DFT-r2SCAN run on face-centered cubic zirconium finished: atomic volume = 23 Å³/atom [experimental value: Zr (Im-3m): volume 23.72 Å³/atom (diffraction)]
DFT-HSE06 run on ordered Ge0.5Si0.5O2 in Cmmm, no. 65 finished: calculated direct band gap = 5.383 eV, isotropic shear modulus μ (Hill approximation) = 185.0 GPa, VRH-averaged elastic modulus E = 456.2 GPa, polycrystalline Poisson's ratio ν (Hill average) = 0.233, polycrystalline P-wave velocity = 9.948 km/s, vt (polycrystal) = 5.870 km/s
r2SCAN+rVV10 run on W3Se2Te4 in P-6m2, no. 187, -1% biaxial strain in the (0001) plane finished: calculated direct band gap = 0.577 eV
DFT-r2SCAN run on Ta2Ir3Co3 in Pm, on the lattice of Mo2Ir3Co3 finished: ⟨dNN⟩ = 2.580 Å, ⟨d⟩ from the Ta site to its 12 NNs = 2.668 Å
DFT-r2SCAN run on ordered Zr0.75Hf0.25O2 in Pmm2, no. 25 (remark: doubtful) finished: hole effective mass (harmonic mean over directions) = 1.607 m₀
HISS run on La4Bi3Te in P2/c, +0.5% biaxial strain in the (100) plane finished: atomic volume = 36 Å³/atom
EAM (force field) run on Co3CuNi4 in Cm, no. 8, +3% biaxial strain in the (001) plane, other dimensions held finished: total energy per atom referenced to zero strain = 22.89 meV/atom, average in-plane stress (tensile positive) = 9.865 GPa
DFT-HSE06 run on SrCa2CuSi2O8 in P-3m1 finished: highest spin magnetic moment among all atomic sites = 0.820 μ_B
r2SCAN+D3(BJ) run on XeF2 (xenon difluoride) in I4/mmm, no. 139, +1.5% uniaxial strain along [001] finished: hole effective mass (harmonic mean over directions) = 1.531 m₀
DFT-HSE06 run on In2Ga5P5Sb2 in R3m, no. 160, at 1 GPa finished: calculated VBM–CBM gap = 0.4 eV
DFT-HSE06 run on CrSCl (chromium sulfide chloride) in Pmmn, no. 59, -0.5% biaxial strain in the (001) plane finished: magnetic moment = 1.0 Bohr magnetons per atom
DFT-HSE06 run on SbTlF6 in R-3, no. 148 finished: electron effective mass m* = 0.94 m₀